First-principles data

| crystal | space group | case | method | remark | result | lab value |
|---|---|---|---|---|---|---|
| zinc-blende GaP | F-43m | (110) surface, 9.6 Å film | vdW-DF-C09 | - | ionisation energy 5.21 eV | ionisation energy = 6.01 eV ((110) face) |
| Ge2Sb2Te5 (010) | Cm | 12.0 Å thick film | DFT-PBEsol | - | nearest-neighbor distance averaged over all atoms 2.801 Å; slab thickness d between the centres of the outermost atoms 9.554 Å; smallest interatomic separation 2.737 Å | - |
| CaGa2Sb2 | R-3m | neutral Ga vacancy, 35-atom cell, from the pure elements | DFT-PBE | - | E_f 1.39 eV | - |
| AlGaInScS6 | Cm | - | DFT-PBEsol | - | CBM effective mass 0.62 m_0 | - |
| In4Te3 | R-3m | - | DFT-PBEsol | doubtful | electronic DOS in a window of about ±0.4 eV centered on the Fermi energy 0.439 states/eV per atom | - |
| Sc2Ga5InN8 | P-42m | neutral O_i defect, 32-atom supercell | DFT-PBEsol | - | calculated largest energy gap near the Fermi level 1.579 eV; calculated E_LUMO − E_HOMO 1.579 eV | - |
| BiTlSeTe (11-20) | R3m | 4.4 Å thick film | PBE0@PBE | - | ionisation energy 5.45 eV | - |
| khatyrkite (CuAl2) | - | (101)-oriented surface, 7.5 Å thick film | EAM (force field) | - | γ_surf 1.22 J/m² | - |
| ferrite (Fe) | - | - | DFT-r2SCAN | - | electronic DOS in a window of about ±0.2 eV centered on the Fermi energy 0.716 states/eV per atom; avg. Fermi velocity vF 4.519 10⁵ m/s; spin polarization P close to the Fermi level -66.00 %; maximum site-projected spin moment 2.785 μ_B | ordered moment = 2.2 μB (for Fe, neutron scattering) |
| LaOBiSeS | - | nanosheet | DFT-PBE | - | mh* (harmonic average over directions) 0.112 m_0 | - |
| CaBa2F6 | P-3m1 | - | WC | doubtful: it includes the strain energy of another functional's geometry | E_f -4.02 eV/atom | - |
| Nb3CN2 | C2/m | (100) surface, 14.1 Å film | DFT (LDA) | - | work function Φ 3.91 eV | - |
| Al3NiCoRh | Immm | - | DFT-PBEsol | - | cell volume per atom 12.2 Å^3/atom | - |
| Tl2Ag2AsCl (100) | Pmn2_1 | 4.6 Å thick film | DFT-PBEsol | - | ionisation energy 4.63 eV | - |
| half-Heusler RuTaSb | - | - | DFT-r2SCAN | - | calculated largest energy gap near the Fermi level 0.862 eV; calculated E_LUMO − E_HOMO 0.862 eV | - |
| BiAl4W4Sb3 | Imm2 | - | DFT-PBE | - | electronic DOS in a window of about ±0.4 eV centered on the Fermi energy 0.228 states/eV per atom; alloy formation enthalpy from the I4mm parent compounds WAlBi and WAlSb 7.068 meV per atom | - |
| FeB-type TiSi (100) | - | 6.5 Å thick film | DFT-r2SCAN | - | γ_surf 2.43 J/m² | - |
| CdPdCa2 | Amm2 | - | PET-OMat-S (machine-learned potential) | - | lowest ω_opt(Γ) (< 0 if imaginary) 74.32 cm-1 | - |
| AlTa (10-10) | R-3m | 6.8 Å thick film | DFT-PBE | - | electronic DOS in a window of about ±0.2 eV centered on the Fermi energy 0.844 states/eV per atom | - |
| IrCo3Ni2 | P-3m1 | (10-10) surface, 8.8 Å film | vdW-DF-C09 | doubtful: it includes the strain energy of another functional's geometry | γ_surf 3.05 J/m² | - |
| NbWS4 | R3m | neutral S vacancy (site 1 of 4), 24-atom cell | GFN1-xTB (tight binding) | - | electronic DOS in a window of about ±0.4 eV centered on the Fermi energy 0.545 states/eV per atom | - |
| FeCrSb2 (10-10) | P-3m1 | 3.4 Å thick film | DFT-PBEsol | - | γ_surf 1.25 J/m² | - |
| HfZr2TiO8 | I-4 | neutral Zr vacancy (4-fold site), 24-atom cell | DFT-PBEsol | - | average outward breathing displacement of the defect's nearest neighbours 0.438 Å; maximum host-atom displacement 1.254 Å | - |
| Cu2ZrP2 | P-3m1 | (0001) surface, 6.1 Å film | revPBE | - | electronic DOS in a window of about ±0.2 eV centered on the Fermi energy 0.176 states/eV per atom | - |
| AlN | Fm-3m | C substituting for N, 6.25% C | PBE0+D3(BJ)-ATM | doubtful | M_tot per cell 1 μ_B | - |
| hexagonal NiMnGe | P6_3/mmc | Au_Ni defect, doped with 8.33% gold | DFT-PBE | - | unit-cell parameter a 4.110 Å; c 5.322 Å; average distance from the impurity site to the 11 nearest atoms 2.710 Å; relative change in mean atomic volume 2.774 % | - |
| AlPO4 (001) | P2_1 | 9.0 Å thick film | DFT-PBE | - | electron affinity 4.07 eV | - |
| Zr3HfO8 | I-42m | neutral Zr_i defect, 24-atom supercell | DFT-PBEsol | - | maximum host-atom displacement 0.225 Å | - |
| Fe2As (001) | P4/nmm | 17.3 Å thick film | DFT-PBEsol | - | γ_surf 1.04 J/m² | - |
| W2SSeTe2 | P3m1 | - | r²SCAN+rVV10 | - | unit-cell parameter a 3.386 Å; c 13.56 Å | - |
| A-type Y2O3 | - | - | optB88-vdW | - | calculated VBM–CBM gap 4.16 eV | Y2O3 (Ia-3): band gap = 5.5 eV |
| SnGeF4 | P2_1 | nanosheet, 2 layers thick | HSEsol | - | electron affinity 2.31 eV | - |